First-principles data

## LuBiO2Cl2 (R3m, No. 160)
HSE results
theoretical E_g: 4.48 eV

## Sr2CdSn (Fm-3m, No. 225)
r²SCAN results
E_form: -0.61 eV/atom

## K4Na2O3 (C2/m, No. 12)
HSE results
atomic volume: 20.0 A^3/atom

## HfRuSb (P-62m, No. 189)
r²SCAN results
theoretical E_g: 0.00 eV

## lithium metagallate (I41/amd, No. 141)
r²SCAN results
density ρ: 5.23 g/cm3
formation energy ΔE_cp relative to the most competing phases: 60 meV atom⁻¹
crystal binding energy relative to isolated atoms: 4.68 eV/atom
lab value: LiGaO2 (orthorhombic, class 2mm, Pna21): density = 4.19 g/cm³

## BaAc2Th2O8 (R-3m, No. 166)
HSE results
theoretical E_g: 4.37 eV

## cadmium(II) sulfate (I-42m, No. 121)
r²SCAN results
density ρ: 4.85 g/cm3
crystal binding energy relative to isolated atoms: 4.08 eV/atom
lab value: CdSO4 (Pmn21): density = 4.691 g/cm³ (given as specific gravity)

## B-tantalum(V) oxide, temperature: 1200
PET-MAD, by classical dynamics at 300 K results
linear thermal expansion coefficient at 300 K from molecular dynamics with a universal interatomic potential: 6.0 ppm/°C

## WPt3 (P63/mmc)
GGA-PBE results
total magnetic moment per atom: 0.00 μB per atom

## PtBrCl (P21, No. 4)
r²SCAN+rVV10 results
E_form: -0.42 eV/atom

## rhombohedral perovskite lanthanum cobaltate
r²SCAN+U results
largest local moment: 2.95 Bohr magnetons

## EuAgAs (P63/mmc)
r²SCAN results
total magnetic moment per atom: 2.33 μB per atom
lab value: saturation moment per atom = 2.217 μB (single crystal, in a saturating field, in the basal plane, 2 K, dc magnetization at 9 T)

## BaCaAuBi (F-43m, No. 216), without spin polarization
r²SCAN+rVV10 results
atomic volume: 31.3 A^3/atom

## dimolybdenum trioxide (Pbcn, No. 60)
r²SCAN+U results
largest local moment: 1.69 Bohr magnetons
magnetic polarization J: 0.00 T

## Ti3FeOs4 (Im-3m, No. 229)
r²SCAN results
largest local moment: 3.21 Bohr magnetons
magnetic polarization J: 0.00 T
Fermi-level spin polarization magnitude: 0.0 %
E(lowest non-FM order) − E(FM): -68 meV per magnetic atom

## magnesium nitride chloride (I-42d, No. 122)
HSE results
theoretical direct band gap: 3.39 eV
density ρ: 2.30 g/cm3

## magnesium fluorotitanate (R-3, No. 148)
r²SCAN results
atomic volume: 13.2 A^3/atom

## RhZr3Te2 (P4mm)
rev-vdW-DF2 results
E_form: -0.68 eV/atom

## thallium antimony ditelluride (R-3m, No. 166)
GGA-PBE results
E_form: -0.23 eV/atom

## HfTa5C3O (R-3m, No. 166)
r²SCAN+rVV10 results
theoretical E_g: 0.00 eV

## Sc2Ni2In (P4/mbm, No. 127)
r²SCAN results
density ρ: 6.34 g/cm3
formation energy ΔE_cp relative to the most competing phases: 14 meV atom⁻¹
crystal binding energy relative to isolated atoms: 4.48 eV/atom
DOS at the Fermi level: 0.52 per eV per atom

## AgPb3 (Pm-3m, No. 221)
r²SCAN results
atomic volume: 27.6 A^3/atom

## SrHgSe2 (Pnma, No. 62)
r²SCAN+rVV10 results
total magnetic moment per atom: 0.00 μB per atom

## Li3CuInSn2 (R3m, No. 160)
r²SCAN results
E_form: -0.23 eV/atom